First-principles data

| Formula | Symmetry | Case | Theory | Remark | Result | measured |
|---|---|---|---|---|---|---|
| lanthanum arsenate | I4_1/a, #88 | Sb replacing As (Sb_As), substitution level 1/10 | PBEsol+D3(BJ) | - | calculated maximum gap around the Fermi energy 3.677 eV; calculated HOMO-LUMO gap 3.677 eV | - |
| CdB2GeO6 | R-3 | Zn substituting for Cd, 1 in 4 | HSE06 | - | calculated maximum gap around the Fermi energy 5.588 eV; calculated HOMO-LUMO gap 5.588 eV | - |
| InGaAlAs3 | C2, #5 | Sb replacing As (Sb_As) (next to 1 Al, 1 Ga and 2 In), substitution level 1/18 | DD-r2SCANH | - | calculated maximum gap around the Fermi energy 1.370 eV; calculated HOMO-LUMO gap 1.370 eV | - |
| hexagonal GST-147 | P-3m1, #164 | Al replacing Sb (Al_Sb) (site 2 of 2), substitution level 1/16 | PBE0 | - | calculated maximum gap around the Fermi energy 1.144 eV; calculated HOMO-LUMO gap 1.144 eV | GeSb4Te7 (amorphous): optical gap = 0.5 eV (film, optical transmission) |
| GaAl6P3As4 | Imm2 | neutral Al vacancy (site 1 of 6), 28-atom cell | r2SCAN | - | calculated maximum gap around the Fermi energy 1.064 eV; calculated HOMO-LUMO gap 0.000 eV | - |
| WMoSe2Te2 | P-3m1, #164 | - | HSE06 | - | calculated maximum gap around the Fermi energy 1.135 eV; calculated HOMO-LUMO gap 1.135 eV | - |
| Ga5AlAs3Sb3 | Pm | - | HSE06 | - | calculated maximum gap around the Fermi energy 0.298 eV; calculated HOMO-LUMO gap 0.298 eV | - |
| Ga4Al2P3Sb3 | Pm, #6 | Si replacing Ga (Si_Ga) (next to 1 P and 3 Sb), substitution level 1/8 | HSE06 | - | calculated maximum gap around the Fermi energy 0.586 eV; calculated HOMO-LUMO gap 0.000 eV | - |
| InAl3N3P | Pm, #6 | neutral vacant Al site (Va_Al) (site 1 of 3), simulation box of 32 atoms | HSE06 | - | calculated maximum gap around the Fermi energy 0.468 eV; calculated HOMO-LUMO gap 0.234 eV; total magnetic moment per cell 1 μ_B; highest spin magnetic moment among all atomic sites 0.551 μ_B | - |
| ZnMoO4 | P2/c | Ti substituting for Zn, 1 in 4 | HSE06 | - | calculated maximum gap around the Fermi energy 2.126 eV; calculated HOMO-LUMO gap 1.469 eV; total magnetic moment per cell 2 μ_B; highest spin magnetic moment among all atomic sites 0.556 μ_B | undoped ZnMoO4 (P2/c): band gap = 3.17 eV (powder, diffuse reflectance) |
| InGa2P3 | P-4m2 | B substituting for Ga (site 2 of 2), 1 in 16 | DD-RSH-CAM | - | calculated maximum gap around the Fermi energy 1.726 eV; calculated HOMO-LUMO gap 1.726 eV | - |
| MgCd4Te5 | R3m | Br substituting for Te (site 4 of 5), 1 in 20 | HSE06 | - | calculated maximum gap around the Fermi energy 1.371 eV; calculated HOMO-LUMO gap 0.000 eV | - |
| RuAgBi2O6 | R3, #146 | - | r2SCAN+D3(BJ) | - | calculated maximum gap around the Fermi energy 0.539 eV; calculated HOMO-LUMO gap 0.539 eV | - |
| Zr2Sn3S7Se3 | P1, #1 | Ti replacing Zr (Ti_Zr) (next to 6 S), substitution level 1/4 | r2SCAN+D3(BJ) | - | calculated maximum gap around the Fermi energy 0.949 eV; calculated HOMO-LUMO gap 0.949 eV | - |
| Cs3H2F | P-3m1, #164 | neutral interstitial Li atom (Li_i), simulation box of 24 atoms | HSE06 | - | calculated maximum gap around the Fermi energy 3.392 eV; calculated HOMO-LUMO gap 0.000 eV | - |
| FrLiWO4 | I-4, #82 | - | HSE06 | - | calculated maximum gap around the Fermi energy 5.980 eV; calculated HOMO-LUMO gap 5.980 eV | - |
| LiLa2FeO6 | R-3, #148 | - | B1WC | not the ground state | calculated maximum gap around the Fermi energy 2.138 eV; calculated HOMO-LUMO gap 2.138 eV; highest spin magnetic moment among all atomic sites 2.553 μ_B | - |
| ordered PbS0.75Te0.25 | Cmmm, #65 | - | r2SCAN0 | - | calculated maximum gap around the Fermi energy 1.341 eV; calculated HOMO-LUMO gap 1.341 eV | - |
| Ga3BP4 | P-4m2, #115 | - | HSE06 | - | calculated maximum gap around the Fermi energy 1.414 eV; calculated HOMO-LUMO gap 1.414 eV | - |
| sodium orthogermanate | P-1, #2 | S replacing O (S_O) (site 2 of 4), substitution level 1/16 | HSE06 | - | calculated maximum gap around the Fermi energy 4.133 eV; calculated HOMO-LUMO gap 4.133 eV | - |
| ordered HfS0.25Se1.75 | P3m1, #156 | - | rev-vdW-DF2 | - | calculated maximum gap around the Fermi energy 0.333 eV; calculated HOMO-LUMO gap 0.333 eV | - |
| Mg2Ni3O8 | C2/m | Pt substituting for Ni (site 1 of 2), 1 in 6 | HSE06 | - | calculated maximum gap around the Fermi energy 2.556 eV; calculated HOMO-LUMO gap 2.556 eV | - |
| Sr2CoZnO2Se2 | Cm, #8 | - | PBEsol | - | calculated maximum gap around the Fermi energy 0.307 eV; calculated HOMO-LUMO gap 0.307 eV | - |
| In3GaAl3N7 | Cm | neutral N interstitial, 42-atom cell | r2SCAN | - | calculated maximum gap around the Fermi energy 0.590 eV; calculated HOMO-LUMO gap 0.590 eV | - |
| Rb2PdSSe | Cmc2_1, #36 | - | DD-r2SCANH | - | calculated maximum gap around the Fermi energy 2.544 eV; calculated HOMO-LUMO gap 2.544 eV | - |
| pyrite platinum pernitride | - | Rh replacing Pt (Rh_Pt), substitution level 1/16 | mTASK | - | calculated maximum gap around the Fermi energy 1.313 eV; calculated HOMO-LUMO gap 0.000 eV | - |
| Ti3SiO8 | Pm, #6 | neutral interstitial Si (Si_i), simulation box of 24 atoms | HSE06 | - | calculated maximum gap around the Fermi energy 2.011 eV; calculated HOMO-LUMO gap 1.359 eV | - |
| Ba2LaFeO6 | Fm-3m, #225 | K replacing Ba (K_Ba), substitution level 1/8 | r2SCAN+rVV10 | not the ground state | calculated maximum gap around the Fermi energy 1.083 eV; calculated HOMO-LUMO gap 0.000 eV | - |
| LiSrP | P-6m2, #187 | - | r2SCANh | - | calculated maximum gap around the Fermi energy 1.608 eV; calculated HOMO-LUMO gap 1.608 eV | - |
| SrCrF5 | C2/c, #15 | - | HSE06 | - | calculated maximum gap around the Fermi energy 4.561 eV; calculated HOMO-LUMO gap 4.561 eV; highest spin magnetic moment among all atomic sites 2.551 μ_B | - |
| In3Se2S | P3m1 | As substituting for Se (site 1 of 4), 1 in 12 | M08-HX | doubtful | calculated maximum gap around the Fermi energy 2.008 eV; calculated HOMO-LUMO gap 2.008 eV | - |
| tetragonal hafnium oxide | - | Fe replacing Hf (Fe_Hf), Fe doping level: 12.5% | HSE06 | - | calculated maximum gap around the Fermi energy 2.236 eV; calculated HOMO-LUMO gap 1.406 eV; total magnetic moment per cell 4 μ_B; highest spin magnetic moment among all atomic sites 3.531 μ_B | undoped HfO2 (phase not stated): band gap = 6.0 eV |